Benchmark for rock-salt NaCl (Fm-3m)

### Melting point
| source | value | notes |
|---|---|---|
| r2SCAN | 1044 K | calculated |
| lab | 803 °C, or 1076 K | NaCl type |
| lab | 1074 K | CRC Handbook value |
| lab | 800 °C, or 1073 K | approximate, rounded value |
| lab | 808 °C, or 1081 K | rock-salt |

### Poisson's ratio
| source | value | notes |
|---|---|---|
| HSE06+D3 | 0.247 | calculated |
| PBE | 0.25 | calculated |
| rev-vdW-DF2 | 0.243 | calculated |
| B3LYP | 0.246 | calculated |
| r2SCAN | 0.24 | calculated |
| PBEsol+D3(BJ) | 0.254 | calculated |
| LDA | 0.267 | calculated |
| vdW-DF-cx | 0.237 | calculated |
| MACE-MPA-0 (machine-learned potential) | 0.226 | calculated |
| r2SCAN0 | 0.241 | calculated |
| HSE06 | 0.246 | calculated |
| AM05 | 0.243 | calculated |
| PBEsol | 0.254 | calculated |
| PBE0 | 0.246 | calculated |
| lab | 0.256 | rock salt, 300 K, Hill average from single-crystal constants, ultrasonic pulse |
| lab | 0.25 | rock salt |
| lab | 0.248 | treated as isotropic solid |
| lab | 0.252 | halite |

### Young's modulus
| source | value | notes |
|---|---|---|
| rev-vdW-DF2 | 40.4 GPa | calculated |
| MACE-MPA-0 (machine-learned potential) | 34.17 GPa | calculated |
| vdW-DF-cx | 38.4 GPa | calculated |
| HSE06+D3 | 45.9 GPa | calculated |
| PBE+D3 | 37.84 GPa | calculated |
| optB88-vdW | 41.9 GPa | calculated |
| PBEsol | 38.33 GPa | calculated |
| LDA | 45.3 GPa | calculated |
| HSE06 | 38.1 GPa | calculated |
| PBE0 | 38.3 GPa | calculated |
| BEEF-vdW | 37.9 GPa | calculated |
| r2SCAN | 42.6 GPa | calculated |
| optB86b-vdW | 41.1 GPa | calculated |
| SevenNet-0 (machine-learned potential) | 35.22 GPa | calculated |
| lab | 40 GPa | polycrystal, hot forged |
| lab | 38 GPa | cubic, polycrystal, 293 K |
| lab | 39 GPa | - |
| lab | 39.98 GPa | single crystal |

### Grüneisen parameter at 300 K
| source | value | notes |
|---|---|---|
| PBEsol | 1.643 | calculated |
| r2SCAN+rVV10, quasi-harmonic to first order | 1.58 | calculated |
| PBE | 1.706 | calculated |
| PET-OMAD-S (machine-learned potential) | 1.547 | calculated |
| LDA | 1.612 | calculated |
| lab | 1.58 | 298 K, thermodynamic Grüneisen parameter |
| lab | 1.55 | at normal volume (V/V0 = 1) |

### C66
| source | value | notes |
|---|---|---|
| LDA | 12.9 GPa | calculated |
| revTPSS | 12.3 GPa | calculated |
| PBEsol | 12.1 GPa | calculated |
| B3LYP | 13.4 GPa | calculated |
| PBE0 | 13.1 GPa | calculated |
| r2SCAN | 13.7 GPa | calculated |
| vdW-DF-cx | 12 GPa | calculated |
| PBE | 12.4 GPa | calculated |
| HSE06 | 13.1 GPa | calculated |
| rVV10 | 12.6 GPa | calculated |
| optB86b-vdW | 12.7 GPa | calculated |
| revPBE+D3 | 11.8 GPa | calculated |
| rev-vdW-DF2 | 12.7 GPa | calculated |
| r2SCANh | 13.7 GPa | calculated |
| lab | 12.8 GPa | single crystal |

### Density
| source | value | notes |
|---|---|---|
| LDA | 2.38 g/cm³ | calculated |
| r2SCAN+rVV10 | 2.25 g/cm³ | calculated |
| PBEsol | 2.206 g/cm³ | calculated |
| r2SCAN | 2.218 g/cm³ | calculated |
| r2SCAN0 | 2.21 g/cm³ | calculated |
| HSE06 | 2.15 g/cm³ | calculated |
| PBE0 | 2.15 g/cm³ | calculated |
| PBE | 2.103 g/cm³ | calculated |
| lab | 2.16 g/cm³ | 300 K |
| lab | 2.17 g/cm³ | halite, 298 K |